Computed values

formula  space group  case  functional  remark  result  lab value
Zr3Nb2O10  C2/m  -2.4% uniaxial strain along [100], other dimensions held  PBEsol  -  mean NN distance 2.128 angstrom; distance from oxygen to the closest atom in its first coordination shell 2.103 angstrom; distance from oxygen to the furthest atom in its first coordination sphere 2.552 angstrom  -
Sr4Fe6O13  Fmm2  -  r²SCAN  -  largest local spin magnetic moment μ_spin 3.970 μB  -
NbC  Fm-3m  lattice parameters set to VC values  PET-MAD-S 1.6 (machine-learned potential)  without LO-TO splitting  highest Γ-point phonon frequency 771 cm-1  -
RuNiCuAl  P4mm  under uniaxial strain of -1% in the [001] direction  r²SCAN  -  electronic density of states near the Fermi level (within about 0.2 eV) 0.939 states/eV per atom; Fermi velocity averaged over the Fermi surface 2.713 10⁵ m/s  -
WS2  -  sheet, +1.5% uniaxial strain along a shortest lattice vector  MACE-MPA-0 (machine-learned potential)  -  total energy per atom referenced to zero strain 1.764 meV per atom; σ_2D (uniaxial, tensile positive) 1.201 N/m  -
Cd4SSe2Te  P3m1  ordered P3m1 structure with 10% unlike-atom pairs  PBEsol  -  calculated band gap 0.00 eV  -
GeSn2  P-3m1  at 1.5 GPa  GFN1-xTB (tight binding)  -  mean atomic volume 29.5 Å^3/atom  -
TlFeO3  R-3c  (10-10) plane strained biaxially by -3%  PBE  -  c-axis lattice parameter 12.87 angstrom; crystal density 9.341 g cm⁻³; mean NN distance 1.995 angstrom; distance from oxygen to the closest atom in its first coordination shell 1.919 angstrom; distance from oxygen to the furthest atom in its first coordination sphere 2.002 angstrom; relative change in the (10-10) interplanar spacing 2.615 %  -
MgZnAl4S8  F-43m  -  HSE06@PBE  -  calculated smallest valence-to-conduction band gap at the same k-point 3.481 eV  -
Sn2Te2SeS  Pm  -  PW91  -  electronic density of states near the Fermi level (within about 0.2 eV) 0.366 states/eV per atom  -
PdSe  P63/mmc  -  optB86b-vdW  doubtful: it includes the strain energy of another functional's geometry  E_form -0.26 eV/atom  -
CsCl-type CoAl  -  (001) plane strained biaxially by +2%  PET-OMat-S (machine-learned potential)  -  mean atomic volume 11.8 Å^3/atom  -
α-Ti  P63/mmc  +1% biaxial strain in the (0001) plane  MACE-MPA-0 (machine-learned potential)  -  frequency of the lowest Γ-point optical mode (negative values denote imaginary frequencies) 108.3 cm-1  -
In4Ga2P3As3  Cm  under uniaxial strain of -1% in the [001] direction  r²SCAN  -  lattice parameter a 13.75 angstrom; unit cell dimension b 4.145 angstrom; c-axis lattice parameter 11.62 angstrom; crystal density 5.070 g cm⁻³; mean NN distance 2.458 angstrom; distance from phosphorus to the closest atom in its first coordination shell 2.361 angstrom  -
2H-ScCuO2  P63/mmc  -2.4% biaxial strain in the (10-10) plane  rigid-ion Morse (force field)  -  mean atomic volume 12.1 Å^3/atom  unstrained ScCuO2 (P63/mmc): volume 12.78 Å³/atom (11 K, diffraction)
Ti2TaRu3  Cmmm  +2.25% shear strain between [001] and [100]  optB88-vdW  doubtful  electronic density of states near the Fermi level (within about 0.4 eV) 0.598 states/eV per atom  -
In3GaPAs3  R3m  -  GFN1-xTB (tight binding)  -  mean atomic volume 26.2 Å^3/atom  -
Ti3VSi4  Pmmm  -1.2% uniaxial strain along [100]  PET-OMat-S (machine-learned potential)  -  total energy per atom referenced to zero strain 0.920 meV per atom; uniaxial stress σ (positive in tension) -1.762 GPa  -
PtCuAl4  Cmmm  -  PBEsol  -  mean atomic volume 16.7 Å^3/atom  -
CSi7  I-42m  -  PBEsol  doubtful: the gap is so narrow that the bands may be inverted  average electron effective mass 0.28 m₀  -
CuZn3O4  Cm  -  vdW-DF2  -  electronic density of states near the Fermi level (within about 0.2 eV) 0.607 states/eV per atom  -
In3AlO6  R3  (0001) plane strained biaxially by -0.8%  RPBE  -  calculated band gap 2.13 eV  -
rutile SnO2  -  (001) plane strained biaxially by +2%  HSE06@PBE  -  calculated band gap 2.79 eV  unstrained SnO2 (P42/mnm): band gap 3.5 eV (approximate)
Zn2GeSnO6  R3  -  MACE-MPA-0+D3(BJ) (machine-learned potential)  -  E_form -1.75 eV/atom  -
CaAu2Si2  I4/mmm  on the lattice of CaNi2Si2  LDA  -  electronic density of states near the Fermi level (within about 0.2 eV) 0.229 states/eV per atom  -
MgCdSe2  R3m  lattice parameters set to MgCdS2 values  GLLB-SC  -  calculated band gap 2.96 eV  -
HfTi3Si4  P21/m  under uniaxial strain of -2.25% in the [100] direction  r²SCAN  -  distance from titanium to the furthest atom in its first coordination sphere 2.808 angstrom; average transverse strain 0.548 %  -
Ba3Zr2S4Te3  I4mm  at 4 GPa  PET-OMAD-S (machine-learned potential)  -  mean atomic volume 28.4 Å^3/atom  -
In6AlP5As2  R3m  (0001) plane strained biaxially by -1.5%  PBEsol  -  relative change in the (0001) interplanar spacing 0.928 %  -
CdHgSSe  P3m1  +2% biaxial strain in the (0001) plane  MACE-MPA-0 (machine-learned potential)  without LO-TO splitting  highest Γ-point phonon frequency 216 cm-1  -
InGaTe2  R-3m  -  PBEsol  without LO-TO splitting  highest Γ-point phonon frequency 138 cm-1  -
wurtzite GaN  P63mc  -  r²SCAN  -  mean atomic volume 11.4 Å^3/atom  volume 11.52 Å³/atom (diffraction)